1. Al₂GeSe (#122), ε_biax = +3% in the (001) plane: DD-RSH-CAM computed smallest direct gap 1.811 eV
2. ordered GaAs₀.₅Sb₀.₅ (#115), ε_biax = +0.75% in the (001) plane: B1WC computed smallest direct gap 0.697 eV; vs lab value: unstrained GaAs0.5Sb0.5 (alloy, F-43m): band gap = 0.81 eV
3. RbCdYBr₅Cl (#1), +2% uniaxial deformation along [001], cell otherwise fixed: r2SCAN computed smallest direct gap 3.984 eV
4. CsCaTlF₄ (#107): DD-r²SCANH+SOC computed smallest direct gap 7.395 eV
5. hexagonal gallium monosulfide, uniaxial strain ε = +0.75% along [0001]: AK13 computed smallest direct gap 3.084 eV; vs lab value: unstrained GaS (P63/mmc): smallest direct gap = 2.92 eV (modulated reflectance at room temperature)
6. SrO₃ (#41), P = 10 GPa: LDA computed smallest direct gap 2.246 eV
7. SrInF₅ (#2): evGW0@PBEsol computed smallest direct gap 7.770 eV
8. hexagonal diamond Si (P63/mmc), -1% biaxial strain in the (11-20) plane: GW (G0W0@r²SCAN) computed smallest direct gap 1.671 eV; vs lab value: unstrained Si (phase not stated): smallest direct gap = 3.4 eV (4 K)
9. InGaAl2Sb4 (P3m1): rSCAN computed smallest direct gap 0.274 eV
10. CH₅NO₂ (#7), P = 4 GPa: DD-RSH-CAM computed smallest direct gap 9.054 eV
11. ordered In₀.₅Al₀.₅P (#115), ε_biax = +1.5% in the (100) plane: GW (G0W0@HSE06) computed smallest direct gap 2.280 eV; vs lab value: In0.5Al0.5P (zincblende random alloy, F-43m): smallest direct gap = 2.6 eV (film, low-temperature optical absorption)
12. Sr₃Al₂As₄ (#15): HSE06 computed smallest direct gap 1.801 eV